Simulation summary

| Crystal | Space group | System | expt. | Functional | Electron affinity (EA) [eV] |
|---|---|---|---|---|---|
| anhydrous lithium hydroxide | P4/nmm, tetragonal | sheet, 4 layers | - | PBE+D3(BJ) | 1.03 |
| GeSi2(010) | Imm2, orthorhombic | 5.9 Å film, hydrogen-capped | - | HSE06@PBE | 3.06 |
| sylvite (muriate of potash) | - | (001)-oriented surface, 6.2 Å film | KCl (Fm-3m): electron affinity 0.6 eV (published photoelectric threshold minus luminescence-excitation gap) | HSE06 hybrid DFT | 1.06 |
| gallium(III) antimonide | - | (110) film, about 11 Å thick | - | DFT (PBEsol) | 4.15 |
| 1T-HfS2 | P-3m1 | sheet, 4 layers | - | DFT-LDA | 5.53 |
| ilmenite-type magnesium metastannate(11-20) | - | 5.3 Å film | - | DFT (PBE) | 4.86 |
| AgBiIP(11-20) | R3m, rhombohedral | 4.1 Å film | - | PBEsol+D3(BJ) | 3.78 |
| ordered In0.5Ga0.5Sb(11-20) | P3m1, trigonal | 6.7 Å film | - | DFT (PBEsol) | 4.45 |